Simulation summary

Task: estimate the r²SCAN result for Ni4B3 (space group Pnma).
Answer: mean atomic volume 8 Å³/atom
In the lab, it shows a volume of 8.36 Å³/atom (diffraction).

Task: estimate the HSE06 result for GaNaCs2F6 (space group Fm-3m).
Answer: mean atomic volume 17 Å³/atom

Q: What does r²SCAN give for ottemannite (tin sesquisulfide)?
A: The mean atomic volume is 25 Å³/atom.
Measurements on it find a volume of 23.28 Å³/atom (diffraction).

Task: estimate the PBE result for TaSnS2 (space group P63/mmc).
Answer: mean atomic volume 21 Å³/atom
In the lab, TaSnS2 (P63/mmc) shows a volume of 20.49 Å³/atom (diffraction).

Q: What does r²SCAN+U give for Rb2CoPdF6 (space group C2/m)?
A: The mean atomic volume is 16 Å³/atom.

Q: What does r²SCAN give for KBe4SbO7 (space group P3m1)?
A: The mean atomic volume is 10 Å³/atom.

Task: estimate the HSEsol result for stannite ZnCu2SiTe4.
Answer: mean atomic volume 26 Å³/atom

Q: What does r²SCAN give for MoCrN3 (space group P4/nmm)?
A: The mean atomic volume is 11 Å³/atom.

Q: What does r²SCAN give for TlZr2Mg (space group Fm-3m)?
A: The mean atomic volume is 22 Å³/atom.

Q: What does r²SCAN give for IrFe3 (space group P4/mmm)?
A: The mean atomic volume is 13 Å³/atom.

Q: What does r²SCAN give for Al5In3Be4S16 (space group P-4)?
A: The mean atomic volume is 21 Å³/atom.

Q: What does r²SCAN give for La2SrSi2O8 (space group R-3m)?
A: The mean atomic volume is 13 Å³/atom.

Q: What does r²SCAN give for U4As3S5 (space group P-42m)?
A: The mean atomic volume is 21 Å³/atom.

Task: estimate the r²SCAN result for potassium periodate (space group I41/amd).
Answer: mean atomic volume 20 Å³/atom
In the lab, KIO4 (I41/a) shows a volume of 17.49 Å³/atom (diffraction).

Task: estimate the r²SCAN result for Cr2La2As2O3 (space group I4/mmm).
Answer: mean atomic volume 17 Å³/atom

Task: estimate the r²SCAN+U result for MnLiPO5 (space group R32).
Answer: mean atomic volume 10 Å³/atom